Simulation summary

We ran PET-OMat-S (machine-learned potential) on Al5P4As [I-4] (on the lattice of Al5P4Sb) (remark: without LO-TO splitting) and found that its maximum zone-center phonon frequency (no LO-TO splitting) is 399 cm⁻¹.
When anhydrous zinc sulfate [F-43m, cubic] is calculated with r2SCAN, the computed smallest valence-to-conduction band gap at the same k-point is 5.271 eV.
We ran PBE on Zn2MgCdTe4 [Pmm2, orthorhombic] (+4.5% uniaxial strain along [010]) and found that its strain energy is 8.446 meV atom⁻¹ and its uniaxial tensile stress (negative in compression) is 1.880 GPa.
We ran PBE on WHfLi2O6 [R3, rhombohedral] (remark: doubtful) and found that its hole conductivity effective mass (directional harmonic mean) is 2.204 mₑ.
When orthorhombic CrVO4 [Cmcm] is calculated with rSCAN, the net magnetic moment μ is 0.50 μ_B/atom.
We ran MACE-MPA-0 (machine-learned potential) on InAg2 [P63/mmc, hexagonal] and found that its average volume per atom is 19.8 Å³/atom.
We ran WC+SOC on NbTaC2 [P4/mmm, tetragonal] (-0.75% uniaxial strain along [110]) and found that its density of states within about 0.2 eV of the Fermi energy is 0.339 states/eV per atom and its Fermi-surface average of vF is 8.482 10⁵ m/s.
We ran MACE-MPA-0+D3(BJ) (machine-learned potential) on InScO3 [R3c, rhombohedral] (remark: without LO-TO splitting) and found that its maximum zone-center phonon frequency (no LO-TO splitting) is 623 cm⁻¹.
When ZnCdCa [Ima2, orthorhombic] (-1.5% biaxial strain in the (001) plane) is calculated with PBE, the a-axis lattice constant is 4.712 Å, the b-axis lattice constant is 7.896 Å, the c is 7.629 Å, the mass density is 5.098 g/cm3, the average nearest-neighbour interatomic distance is 2.844 Å and the shortest Cd–neighbor distance in the first coordination shell is 2.737 Å.
Experiment gives unstrained PbTe (Fm-3m) a volume of 33.36 Å³/atom (120 K, diffraction). When altaite (lead(II) telluride) (+0.75% uniaxial strain along [111]) is calculated with GFN1-xTB (tight binding), the average volume per atom is 30.2 Å³/atom.
We ran PBEsol on a freestanding sheet of Sn2ZrHfSe8 (-1.2% uniaxial strain along a shortest lattice vector) and found that its uniaxial membrane stress (negative in compression) is -0.634 N/m.
We ran PBEsol on WTa2C3 [C2/m, monoclinic] (-1% biaxial strain in the (001) plane) and found that its density of states within about 0.4 eV of the Fermi energy is 0.358 states/eV per atom, its strain energy is 4.509 meV atom⁻¹ and its avg. in-plane stress (+ = tension) is -6.777 GPa.
When SnCdO2 [P4mm, tetragonal] is calculated with MACE-MPA-0+D3(BJ) (machine-learned potential), the average volume per atom is 16.1 Å³/atom.
Measurements on InP (zincblende, F-43m) find a Debye temperature of 321 K (300 K). We ran PBE on WZ indium(III) phosphide and found that its Debye temperature (elastic) is 291.0 K.
When Nb2WMoO8 [Pmmm] is calculated with PET-OMat-S (machine-learned potential) (remark: doubtful: it relaxed to a cell whose proportions differ from the given one's by over 8%), the lowest Γ-point phonon frequency excluding acoustic modes (imaginary reported as negative) is -94.54 cm⁻¹.
We ran LDA on InBNAs [R3m, rhombohedral] (at 2 GPa) and found that its average volume per atom is 14.1 Å³/atom.
When HfCe3O8 [P4/mmm, tetragonal] is calculated with LAK (remark: doubtful), the hole conductivity effective mass (directional harmonic mean) is 1.538 mₑ.
When Y2InN3 [P-3m1] is calculated with PBE, the elastic modulus C33 is 295.8 GPa, the elastic modulus C44 is 71.82 GPa, the Poisson's ratio from the Hill-averaged bulk and shear moduli is 0.268, the polycrystalline P-wave velocity is 6.454 km s⁻¹, the polycrystalline shear wave velocity is 3.635 km s⁻¹ and the Debye temperature (elastic) is 497.9 K.
We ran MACE-MPA-0 (machine-learned potential) on RuHfSr2O6 [I4/m, tetragonal] (remark: without LO-TO splitting) and found that its maximum zone-center phonon frequency (no LO-TO splitting) is 730 cm⁻¹.
We ran B3LYP on CaCl2-type CaBr2 [Pnnm] (+1.2% biaxial strain in the (100) plane) and found that its computed smallest valence-to-conduction band gap at the same k-point is 6.227 eV.
When AlGa4InP6 [P3m1, trigonal] is calculated with MACE-MPA-0 (machine-learned potential), the formation energy is -0.41 eV/atom.
When 3R-CaSi2 [R-3m] (started as R-3m (form 1)) is calculated with PBEsol (remark: doubtful), the free-carrier plasma energy in the ab plane is 2.138 eV.
When AlYN2 [R-3m, rhombohedral] is calculated with PBE, the hole conductivity effective mass (directional harmonic mean) is 0.454 mₑ.
We ran rev-vdW-DF2 on Mo3ReSSe7 [P3m1, trigonal] and found that its density of states within about 0.4 eV of the Fermi energy is 0.264 states/eV per atom.